Simulation summary

PBEsol predicts that a (11-20)-oriented Na3LiS4 surface [P-6m2, hexagonal] (4.3 Å slab) has an IP of 3.88 eV. PBE predicts that Si4Ge3C [P-43m] has an average DOS within approximately ±0.4 eV of the Fermi level of 0.098 states/eV per atom. PBEsol gives a (10-10)-oriented Pb3SeTe2 surface [P-3m1, trigonal] (15.5 Å slab) an average nearest-neighbor distance of 3.016 Å, a geometric slab thickness excluding atomic radii of 14.36 Å and a smallest interatomic separation of 2.851 Å. PBEsol+D3(BJ) gives Au at the Cd position (AuCd) (site 1 of 2) in CdZnS2 [P3m1, trigonal] (25% Au substitution) a computed gap between the highest occupied and lowest unoccupied levels of 0.000 eV. vdW-DF-cx gives a neutral Si vacancy defect (VSi) (site 2 of 2) in SnSi3O8 [C2/m, monoclinic] (48-atom cell, μi = μi(pure element)) (remark: doubtful: it includes the strain energy of another functional's geometry) a formation enthalpy of 13.46 eV. PBEsol predicts that L10 iron platinum has an average DOS within approximately ±0.2 eV of the Fermi level of 0.647 states/eV per atom, an average Fermi velocity of 5.147 10⁵ m/s, a spin polarisation near the Fermi level of -34.87 % and a largest atomic spin magnetic moment of 2.855 μ_B. Experiment gives it an ordered moment of 2.8 μB (for Fe, by neutron diffraction, on a bulk sample). PBE predicts that Co2FeSi [Fm-3m] has a magnetization M of 1.33 μ_B/atom. Experimentally, it has a saturation moment per atom of 1.49 μB. PBEsol predicts that the (111) facet of Pd (palladium) (9.0 Å slab) has a γ_surf of 1.71 J/m2. In the lab, Pd (fcc, Fm-3m) shows a mean surface energy of 2.1 J/m². r²SCAN gives In2GaAsSb2 [Imm2] (remark: doubtful: it includes the strain energy of another functional's geometry) a formation energy per atom of -0.25 eV per atom. PBE predicts that NiIrGe [P4/nmm, tetragonal] (remark: doubtful: it includes the strain energy of another functional's geometry) has a formation energy per atom of -0.13 eV per atom. SevenNet-l3i5 (machine-learned potential) predicts that the neutral H interstitial (H_i) in alpha-molybdenum disilicide [I4/mmm, tetragonal] (supercell of 27 atoms, under silicon-rich conditions) has a formation enthalpy of 1.37 eV. PBE predicts that Ti2PdZn [P4mm, tetragonal] has a bulk modulus of 132 GPa.